Calculated properties

PBEsol gives cubic titanium dihydride (pressure: 1.5 GPa) a volume of 7 Å³ per atom. When TiH2 (Fm-3m) at ambient pressure is measured, the volume is 7.25 Å³/atom (diffraction).
r2SCAN gives TiP-type ZrAs in P63/mmc (at 16 GPa) a volume of 18 Å³ per atom. In the lab, ZrAs (P63/mmc) at ambient pressure shows a volume of 20.16 Å³/atom (diffraction).
r2SCAN gives hexagonal molybdenum phosphide ([0001] axis strained uniaxially by +0.8%) a volume of 14 Å³ per atom. Experiment gives unstrained MoP (P-6m2) a volume of 14.35 Å³/atom (diffraction).
PBEsol predicts that GaInP2 in P3m1, no. 156 ([0001] axis strained uniaxially by +3.6%) has a volume of 23 Å³ per atom.
PET-OMAD-S (machine-learned potential) gives cubic disodium sulfide a volume of 23 Å³ per atom. When it is measured, the volume is 23.39 Å³/atom (diffraction).
vdW-DF-cx gives γ-TiAl in P4/mmm (at 4 GPa) a volume of 15 Å³ per atom.
MACE-MPA-0 (machine-learned potential) predicts that VNbCP in R3m has a volume of 13 Å³ per atom.
PBE predicts that Nb2SnC MAX phase in P63/mmc has a volume of 16 Å³ per atom.
PBEsol predicts that SnAuPdSb in P3m1, no. 156 has a volume of 21 Å³ per atom.
PW91 predicts that ZrHfC2 in P-6m2 has a volume of 13 Å³ per atom.
r2SCAN gives CsCl-type RhMg in Pm-3m a volume of 15 Å³ per atom. Experiment gives it a volume of 14.88 Å³/atom (diffraction).
PBEsol gives rutile tungsten dioxide in P42/mnm, no. 136 a volume of 11 Å³ per atom. In the lab, WO2 (P21/c) shows a volume of 11.09 Å³/atom (diffraction).
AM05 predicts that InAlP2 in P-4m2 has a volume of 23 Å³ per atom.
LDA gives cubic scandium mononitride a volume of 11 Å³ per atom. When it is measured, the volume is 11.46 Å³/atom (diffraction).
PBEsol predicts that defect chalcopyrite HgGa2Te4 in I-4 has a volume of 31 Å³ per atom.
PBE gives hcp Li in P63/mmc (-1.5% uniaxial strain along [0001]) a volume of 20 Å³ per atom. In experiments on unstrained Li (P63/mmc), the volume is 21.34 Å³/atom (78 K, diffraction).
LDA gives SnBr4 in I4/mmm a volume of 29 Å³ per atom. In the lab, SnBr4 (P21/c) shows a volume of 38.96 Å³/atom (diffraction).
Stillinger-Weber (force field) gives cadmium telluride (pressure: 2 GPa) a volume of 32 Å³ per atom. Experiment gives CdTe (F-43m) at ambient pressure a volume of 34.01 Å³/atom (diffraction).
CHGNet 0.3.0 (machine-learned potential) gives GaBNP in P3m1 (-1.5% biaxial strain in the (0001) plane) a volume of 12 Å³ per atom.
r2SCAN gives Cu3Au-type Pb3Na a volume of 29 Å³ per atom. Measurements on Pb3Na (Pm-3m) find a volume of 29.13 Å³/atom (diffraction).
PET-MAD-S 1.6 (machine-learned potential) predicts that AuLaGe in P63mc, no. 186 (+1.5% (0001) biaxial strain) has a volume of 24 Å³ per atom. Measurements on unstrained AuLaGe (P63mc) find a volume of 23.45 Å³/atom (diffraction).
optB86b-vdW gives RhRu in P4/mmm, no. 123 a volume of 14 Å³ per atom.
SevenNet-0 (machine-learned potential) predicts that In3Ag in P-3m1, no. 164 (remark: doubtful: it relaxed to a cell whose proportions differ from the given one's by over 8%) has a volume of 25 Å³ per atom.
PBEsol predicts that LiNa3Cl4 in Pm-3m, no. 221 has a volume of 21 Å³ per atom.